monoclinic Mg3SnPb2S3Se3 (space group Cm) / PET-OMat-S (machine-learned potential) / bulk modulus K 51 GPa
litharge (PbO) / PET-OMat-S+D3(BJ) (machine-learned potential) / bulk modulus K 29 GPa [measured: bulk modulus 23.1 GPa (powder, high-pressure X-ray diffraction)]
Si3Ge5 (space group P-43m) / PBEsol / bulk modulus K 78 GPa
monoclinic FeNi6 (space group C2/m) / EAM (force field) / bulk modulus K 169 GPa
PtCu6 (space group C2/m) / MEAM (force field) / bulk modulus K 154 GPa
cubic Hf3ZrN4 (space group Pm-3m) / PBEsol / bulk modulus K 287 GPa
In3GaSe2S2 (space group Pm) / PBE+D3(BJ) / bulk modulus K 29 GPa
B2 LiMg (space group Pm-3m) / PET-OMat-S (machine-learned potential) / bulk modulus K 25 GPa